Computed values

Crystal; Symmetry; System; Theory; Remark; Total magnetic moment per atom [Bohr magnetons per atom]; experiment
Fe2Mg4O7; Cmce; -; PBE+U; -; 0.00; -
Co6FeMn; P4/mmm; +1.6% biaxial strain in the (110) plane; vdW-DF-cx; doubtful; 0.92; -
FeSi2; Fm-3m; -; PBE; doubtful; 0.09; -
Ni5PtFeMn; P4/mmm; -; LDA; -; 1.16; -
NiCo3Fe4; P4/mmm; -; RPBE; -; 2.14; -
TiZr2NbO8; P-4m2; -; PBE; -; 0.03; -
VInSi2O6; C2/c; -; r2SCAN; -; 0.20; -
CaFe2HfO6; R32; -; PBE; -; 0.60; -
FeScGe; P-62m; -; LDA; -; 0.49; -
RuZrSr2O6; P4/mmm; -; PBEsol; "not the ground state; doubtful"; 0.08; -
CoPb2TeO6; Fm-3m; +2% biaxial strain in the (001) plane; PBE; not the ground state; 0.30; -
Fe3TeO6; R-3; -; r2SCAN; -; 0.00; -
RbMg3MnF9; P-6c2; -; r2SCAN; -; 0.36; -
V2WNbO8; Cmm2; -1.2% biaxial strain in the (100) plane; PBE; -; 0.22; -
AuMn3La2Si4; P-4m2; +0.5% biaxial strain in the (001) plane; LDA; doubtful; 0.54; -
Al2CuCo; P-6m2; -; PBEsol; -; 0.19; -
Ca4Co2O7; Cmce; -; r2SCAN; -; 0.00; -
Fe2TaSc; Fm-3m; on the lattice of TiTaFe2; PBEsol; -; 0.00; -
CoNiAl2; P4/mmm; on the lattice of CoPtAl2; r2SCAN; -; 0.24; -
K4CaNi3F12; Cmmm; -; PBE+U; -; 0.10; -
PdCo3; C2/m; -; PBE; -; 1.39; -
RuNi2Ga; Fm-3m; -; PBE; -; 0.32; -
CsMnNiF5; C2/c; -; PBE+U; -; 0.00; -
AlRuLa2O6; I4/m; -0.5% biaxial strain in the (001) plane; PBE; -; 0.10; -
Fe2Mn2N; Cmmm; -2.25% uniaxial strain along [001]; PBEsol; doubtful; 1.51; -
Fe3Y; R-3m; +0.75% uniaxial strain along [0001]; r2SCAN; -; 1.64; unstrained Fe3Y (R-3m): net moment = 1.22 μB/atom (at a low temperature)
NiFeB; Fmmm; -; WC; -; 0.62; -
AlCo; Cm; +2% biaxial strain in the (010) plane; LDA; -; 0.08; -
CrMoTe4; P-6m2; -; vdW-DF-cx; -; 0.34; -
Fe2Mn; Fmmm; +0.8% biaxial strain in the (010) plane; PBE; -; 1.70; -
GdLuO3; P3m1; on the lattice of LaGdO3; LDA (VWN); -; 1.40; -
MnNiSb; F-43m; on the lattice of MnPtSb; r2SCAN; -; 1.41; unstrained MnNiSb (F-43m): saturation moment per atom = 1.4 μB (ground state)